Calculated properties

Q: What does r²SCAN give for silver hexacyanoiridate (Ag₃Ir(CN)₆) in P-31m, #162?
A: The formation energy is 0.29 eV/atom.

Task: estimate the r2SCAN+rVV10 result for RbBa₂AgO₄ in I4/mmm, #139.
Answer: formation energy -1.86 eV/atom

As measured, Rb2PtI6 (Fm-3m) has an optical gap of 1.33 eV (powder).
Q: What does HSE06 give for rubidium hexaiodoplatinate (Rb₂PtI₆) in I4/m, #87?
A: The calculated band gap is 1.43 eV.

Task: estimate the r²SCAN result for Ca₂Ge₃Te₅ in Cm, #8.
Answer: magnetic moment 0.00 μB/atom

Task: estimate the PBEsol result for fluorite protactinium dioxide.
Answer: resistivity at 300 K 37.1 μΩ cm

Q: What does r2SCAN+rVV10 give for Sn4Bi3 in R-3m?
A: The density is 8.51 g/cm³, the energy above competing phases is 79 meV/atom, the cohesive energy is 2.99 eV/atom and the states at Fermi level is 0.44 per eV per atom.

Q: What does r2SCAN+rVV10 give for Li₂BaSnSe₄ in I-42m, #121?
A: The volume is 26.9 Å³/atom.

Task: estimate the HSE06 result for KGe₂SiP₃ in Pmc2₁, #26.
Answer: calculated least direct gap 2.20 eV

In the lab, BiTaO4 (Pnna) shows a volume of 13.72 Å³/atom (diffraction).
Task: estimate the r²SCAN result for bismuth tantalate (BiTaO₄) in P2/c, #13.
Answer: volume 13.3 Å³/atom

Task: estimate the r2SCAN+rVV10 result for hexagonal zinc indium sulfide in P6₃mc, #186.
Answer: holes' distance to the next band at their edge 0.00 eV, electrons' least distance to the next band, among the states near their edge 0.39 eV, holes' least distance to the next band, among the states near their edge 0.00 eV and mean hole mass within the layers 0.54 mₑ

Q: What does vdW-DF-cx give for NbTcO₆ in P1, #1?
A: The calculated band gap is 1.35 eV.

Task: estimate the r²SCAN result for K₂Cd₂SnAs in P4mm, #99.
Answer: formation energy -0.38 eV/atom